DFT results

GGA-PBEsol gives anatase HfO₂ (1 1 0) (space group I4₁/amd) (5.6 Å film) a CBM depth below vacuum of 2.85 eV. In experiments on HfO2 (phase not stated), the electron affinity is 2.7 eV.
r2SCAN meta-GGA gives monoclinic NaOH (0 1 0) (space group P2₁/m) (8.4 Å film) a CBM depth below vacuum of 1.14 eV.
RPBE+D3 predicts that rhombohedral Cu₂InAlO₄ (112̄0) (space group R3̄m) (7.7 Å film) has a CBM depth below vacuum of 3.91 eV.
GGA-PBE gives a 2D sheet of ScTeI (remark: doubtful) a CBM depth below vacuum of 4.46 eV.
PW91 predicts that the (100) surface of InGaAs2 (space group Pmn21) (8.3 Å film) has a CBM depth below vacuum of 3.94 eV.
HSE06@PBE predicts that the (100) surface of SnSi2 (space group I-4m2) (6.2 Å film, hydrogen-capped) has a CBM depth below vacuum of 3.34 eV.
HSE06@PBE predicts that ZnO (101̄0) (11.4 Å film) has a CBM depth below vacuum of 4.84 eV. In the lab, it shows an electron affinity of 4.6 eV ((10-10) face).
GGA-PBE predicts that monoclinic Sb₄Se₃Te₃ (0 1 0) (space group C2/m) (4.1 Å film) has a CBM depth below vacuum of 3.74 eV.
GGA-PBEsol gives the (11-20) surface of GaAlNAs (space group P3m1) (7.1 Å film) a CBM depth below vacuum of 4.08 eV.
GGA-PBE predicts that orthorhombic GeSiO₄ (1 1 0) (space group C222₁) (5.1 Å film) has a CBM depth below vacuum of 4.19 eV.
r2SCAN meta-GGA predicts that a 2D sheet of monoclinic Ti₂S₃Se (space group Cm) (2 layers) (remark: doubtful) has a CBM depth below vacuum of 5.88 eV.
r2SCAN meta-GGA gives alpha-V₂O₅ (0 1 0) (17.4 Å film) a CBM depth below vacuum of 5.66 eV. Measurements on V2O5 (Pmmn) find an electron affinity of 6.46 eV.
DFT-LDA predicts that 2H-SiGe (112̄0) (9.9 Å film, hydrogen-capped) has a CBM depth below vacuum of 3.34 eV.
DFT-LDA gives a 2D sheet of skippenite (Bi₂Se₂Te) (space group R3̄m) (2 layers) a CBM depth below vacuum of 4.87 eV.
GGA-PBEsol predicts that phenacite-type Ge₃N₄ (0001) (4.6 Å film) has a CBM depth below vacuum of 5.75 eV.
HSE06@PBE predicts that GaN (101̄0) (11.2 Å film) has a CBM depth below vacuum of 3.89 eV. Experimentally, the (10-10) surface of GaN (P63mc) has an electron affinity of 4.06 eV ((10-10) face, scanning tunnelling spectroscopy in vacuum).